Computed values

| formula | symmetry | theory | remark | volume per atom [Å³/atom] | expt. |
|---|---|---|---|---|---|
| Mo2 O6 W1 | P4_2/mnm, no. 136 | r2SCAN meta-GGA | - | 11.0 | - |
| TaNb2Mo2W | C2/m | DFT (PBEsol) | - | 16.3 | - |
| ordered ZrS1.5Se0.5 | Pmn2_1, no. 31 | r2SCAN+D3(BJ) | - | 23.8 | - |
| Nb4 Ru1 | R-3m, no. 166 | PET-OMAD-S (machine-learned potential) | - | 16.6 | - |
| Mn2CoAl | P4mm | r2SCAN meta-GGA | - | 12.9 | - |
| MgZn4S4Te | R3m | HSE06 hybrid DFT | - | 22.2 | - |
| Au2 In2 Pd3 Sn1 | R3m, no. 160 | DFT (PBEsol) | - | 18.7 | - |
| Al1 Ba1 In1 Te4 | P4/nbm, no. 125 | DFT (PBEsol) | - | 36.0 | - |
| Ba4 H3 N3 Sr2 | C2/m, no. 12 | PET-OMAD-S (machine-learned potential) | - | 21.2 | - |
| Ca2 Mg1 Sr2 | I4/mmm, no. 139 | r2SCAN meta-GGA | - | 43.4 | - |
| LiNbO3-type zinc metatitanate | R3c, no. 161 | DFT (PBEsol) | - | 10.2 | - |
| strontium dioxide | Cmcm, no. 63 | HSE06 hybrid DFT | - | 17.4 | SrO2 (I4/mmm): volume = 13.76 Å³/atom (diffraction) |
| Ge2 Hf1 O6 Ti1 | R3m, no. 160 | DFT (PBEsol) | - | 13.0 | - |
| Ge1 S1 Se1 | Pccm, no. 49 | PET-MAD-S 1.6+D3(BJ) (machine-learned potential) | doubtful: it relaxed to a cell whose proportions differ from the given one's by over 8% | 28.0 | - |
| Cr3C | Pnma | r2SCAN meta-GGA | - | 9.6 | - |
| Cu4 Rh3 | I4/mmm, no. 139 | DFT (PBEsol) | - | 12.4 | - |
| As2 Mo1 Nb1 | Pc, no. 7 | HISS | - | 16.3 | - |
| Au1 In2 Ni1 | P-3m1, no. 164 | PET-OMat-S (machine-learned potential) | - | 20.4 | - |
| CoSeS | P213 | r2SCAN meta-GGA | - | 14.9 | - |
| Al1 B1 Hg1 O6 Sn1 | R3, no. 146 | r2SCAN meta-GGA | - | 11.9 | - |
| Na2LaSbTe4 | P2/m | r2SCAN meta-GGA | - | 33.5 | - |
| SrAgZn2In | Imm2 | MACE-MPA-0 (machine-learned potential) | - | 23.5 | - |
| Ni4 Rh1 | I4/m, no. 87 | r2SCAN meta-GGA | - | 11.3 | - |
| ordered HfSe1.5Te0.5 | Pm, no. 6 | rVV10 | - | 27.4 | - |
| YScZr6Cu4 | I4mm | BEEF-vdW | - | 20.2 | - |
| Al1 O3 V1 | P2_1/m, no. 11 | DFT (PBEsol) | not the ground state | 10.7 | - |
| Sc2Cu2Zn3 | C2/m | DFT (PBEsol) | - | 15.4 | - |
| Ca1 Rh1 Sb2 | P4/nmm, no. 129 | BLYP | - | 26.5 | - |
| Al4 Cu2 Ti3 | C2/m, no. 12 | DFT (PBEsol) | - | 14.8 | - |
| Fe1 Se2 Tl1 | C2/m, no. 12 | DFT (PBEsol) | not the ground state; doubtful | 22.9 | volume = 25.75 Å³/atom (diffraction) |
| In3 La3 Rh2 | P-62m, no. 189 | DFT (PBEsol) | - | 24.7 | - |
| ordered Ta0.2Nb0.8Ru | P4/m, no. 83 | PET-OMAD-S (machine-learned potential) | - | 15.5 | - |